Simulation summary

Compound, Symmetry, System, Method, Remark, Energy of formation [eV/atom], observed
ordered Mg0.5Hg0.5Te, "Aem2, #39", -, SevenNet-0 (machine-learned potential), -, -0.5, -
Al2SeS, P21/m, -, PET-OMAD-S+D3(BJ) (machine-learned potential), -, -0.7, -
SrCa5Se6, "C2/m, #12", -, PET-OMat-S (machine-learned potential), -, -2.0, -
Zr2PdZn, "Fm-3m, #225", -, PET-MAD-S 1.6 (machine-learned potential), -, -0.4, -
AlB2N2P, "P3m1, #156", -, RPA@r²SCAN, -, -0.7, -
ordered Zr1.5Hf0.5AlC, "P-3m1, #164", -, DFT (PBEsol), -, -0.7, -
LiInPb2O6, "P-31m, #162", -, LAK, doubtful: it includes the strain energy of another functional's geometry, -1.4, -
ordered Ba0.5Sr0.25Ca0.25Se0.75S0.25, "C2/m, #12", "C2/m-ordered, unlike-pair fraction 50%", r2SCAN meta-GGA, -, -2.3, -
MgV2B6, "P6/mmm, #191", -, PET-MAD-S 1.6 (machine-learned potential), -, -0.6, -
LiMnAs, "P4/nmm, #129", -, DFT-LDA, not the ground state; doubtful: it includes the strain energy of another functional's geometry, -0.3, -
Pt5NiSi6, "C2/m, #12", -, DFT (PBEsol), -, -0.5, -
Ba4Mg3Li, "P4/mmm, #123", -, r²SCAN+SOC, -, 0.0, -
B4NP2As, "Pm, #6", -, PET-OMAD-S (machine-learned potential), -, -0.2, -
FePt, Pm-3m, -, DFT (PBEsol), not the ground state, 0.0, FePt (P4/mmm): formation enthalpy -46 kJ/mol (high-temperature direct synthesis calorimetry)
NbZrSTe3, "P3m1, #156", -, PET-OMat-S (machine-learned potential), doubtful: it includes the strain energy of another functional's geometry, -0.7, -
NbWS4, "P2/m, #10", -, r²SCAN+D3(BJ), -, -0.9, -
C12Cl8N4S2, "C2/m, #12", -, HSE06+D3(BJ), doubtful: it includes the strain energy of another functional's geometry, 0.3, -
rock-salt YSe, -, -, SevenNet-l3i5 (machine-learned potential), -, -1.8, -
Zn2HfSiO6, "R3, #146", -, DFT-LDA, doubtful: it includes the strain energy of another functional's geometry, -2.7, -
HgAl4As4Se, "R3m, #160", -, BLYP, doubtful: it includes the strain energy of another functional's geometry, -0.7, -
NaBa2PtO6, "P4/mmm, #123", -, SevenNet-0 (machine-learned potential), -, -1.3, -
ScInGaCrO6, R3, -, DFT-LDA, doubtful: it includes the strain energy of another functional's geometry, -2.5, -
V2FeCo3, "C2, #5", -, PET-OMat-S (machine-learned potential), -, -0.1, -
Y4AsSb2Se, P2/m, -, r2SCAN meta-GGA, -, -1.7, -
Ti7As, "I4/mmm, #139", -, DFT (PBEsol), -, -0.2, -
Zr2Si, P-62m, -, RPA@r²SCAN, -, -0.7, "Zr2Si (tetragonal, I4/mcm): formation enthalpy -208.5 kJ/mol"
Ca4BiTe2Br, "Cmme, #67", -, HSE06 hybrid DFT, -, -1.6, -
InPTe, C2/m, -, optB88-vdW, -, -0.1, -
Ga3Te2Se2, C2/m, -, DFT (PBEsol), -, -0.3, -
AgTlS2, "Amm2, #38", -, r2SCAN meta-GGA, -, -0.2, -
ordered Sn0.5Si3Ge2.5C, "R3m, #160", -, PET-OMAD-S (machine-learned potential), -, 0.2, -
La3Y2LuO9, "P3m1, #156", -, BEEF-vdW, doubtful: it includes the strain energy of another functional's geometry, -3.5, -